DFT results

crystal & space group & case & measured & functional & remark & result \\
\hline
Co3RuGeSi3 & R3 & - & - & PBE & - & density 7.561 g/cm³; mean distance to the nearest neighbour 2.347 Å; lattice constant a 6.421 Å; lattice constant c 8.024 Å; mean distance from the Ru site to its 13 nearest neighbours 2.635 Å \\
tetragonal spinel V$_2$ZnO$_4$ & - & ε_[110] = -1.2%, uniaxial & unstrained V2ZnO4 (Fd-3m): volume = 10.62 Å³/atom (diffraction) & PET-OMat-S (machine-learned potential) & doubtful & volume 11.2 Å³/atom \\
orthorhombic Nb$_2$LiO$_5$ & Cmcm & - & - & r2SCAN & doubtful: it includes the strain energy of another functional's geometry & formation energy -2.63 eV/atom \\
rhombohedral Zn$_3$Mg$_4$O$_7$ & R3m & under 8 GPa & - & PBEsol+D3 & - & mean electron effective mass 0.32 m_e \\
cubic Ta$_2$Ba$_2$O$_7$ & Fd$\bar{3}$m & - & - & HSE06@PBE & - & calculated smallest direct gap 2.675 eV \\
MoSi2-type AlAu$_2$ & I4/mmm & - & - & r2SCAN & - & lattice constant a 3.334 Å; density 14.24 g/cm³; mean distance to the nearest neighbour 2.730 Å \\
tetragonal zirconium oxide & P4$_2$/nmc & under 7.5 GPa & ZrO2 (tetragonal, P42/nmc) at ambient pressure: a = 5.11 Å (face-centred fluorite-type cell), density = 5.86 g/cm³ & PBEsol & - & lattice constant a 3.542 Å; lattice constant c 5.079 Å; density 6.423 g/cm³; mean distance to the nearest neighbour 2.066 Å; shortest distance from Zr to its first shell of neighbours 2.066 Å; longest distance from Zr to its first shell of neighbours 2.066 Å \\
trigonal Ge$_3$Si & P3m1 & biaxially strained by -1.5% in the (0001) plane & - & Tersoff (force field) & - & volume 21.4 Å³/atom \\
orthorhombic NiMnF$_4$ & Cmmm & biaxially strained by +1.5% in the (100) plane & - & PBEsol & - & net magnetic moment 0.50 μB/atom \\
hexagonal AgCo & P6$_3$/mmc & - & - & PBE & - & net magnetic moment 0.86 μB/atom \\
NbMoSe2Te2 & P-6m2 & -1% biaxial strain in the (0001) plane & - & optB88-vdW & - & density of states within about 0.2 eV of the Fermi level 0.651 states/eV per atom; energy relative to the unstrained cell 2.434 meV/atom; mean in-plane stress, positive in tension -1.575 GPa \\
monoclinic Ge$_6$C$_5$ & C2/m & - & - & vdW-DF-cx & - & density of states within about 0.4 eV of the Fermi level 0.256 states/eV per atom \\